Simulation summary

Q: What does PET-MAD-S 1.6 (machine-learned potential) give for VRh3 in Pm-3m (+2.4% uniaxial strain along [001]) (remark: without LO-TO splitting)?
A: The highest phonon wavenumber at q = 0 (without LO–TO splitting) is 234 1/cm.

Q: What does HSE06 hybrid DFT give for Ta$_{8}$Al in I4/mmm (-1% biaxial strain in the (001) plane)?
A: The cell volume per atom is 17.7 Å3/atom.

Q: What does PET-OMAD-S (machine-learned potential) give for SrCaRh$_{4}$Sn$_{4}$ in Cmmm (-1.5% uniaxial strain along [001])?
A: The energy relative to the unstrained structure is 1.635 meV/atom and the stress along the uniaxial loading direction (positive for tension) is -1.641 GPa.

Task: estimate the PET-OMat-S (machine-learned potential) result for KRb2TlCl6 in R-3.
Answer: shear modulus (VRH average) 2.67 GPa, Young's modulus E in the Hill approximation 7.53 GPa, ν$_{VRH}$ 0.407, v$_{L}$ (polycrystal) 2.379 km/s, v$_{t}$ (polycrystal) 0.942 km/s and Debye characteristic temperature from elastic data 97.58 K

Task: estimate the DFT (PBEsol) result for Au2In2SnSb in R3m (remark: without LO-TO splitting).
Answer: highest phonon wavenumber at q = 0 (without LO–TO splitting) 131 1/cm

As measured, unstrained BaRuO3 (R-3m) has a volume of 13.78 Å³/atom (diffraction).
Task: estimate the r2SCAN meta-GGA result for 9R-BaRuO3 in R-3m (-1.2% uniaxial strain along [11-20]).
Answer: cell volume per atom 13.6 Å3/atom

As measured, unstrained Ta3Au (Pm-3n) has a volume of 17.78 Å³/atom (diffraction).
Task: estimate the HSE06 hybrid DFT result for A15 Ta$_{3}$Au in Pm$\bar{3}$n (-0.5% biaxial strain in the (001) plane).
Answer: cell volume per atom 17.6 Å3/atom

Q: What does DFT-LDA give for YHfGa$_{6}$ in P4/mmm (remark: doubtful)?
A: The electronic density of states near the Fermi level (within about 0.2 eV) is 0.257 states/eV per atom.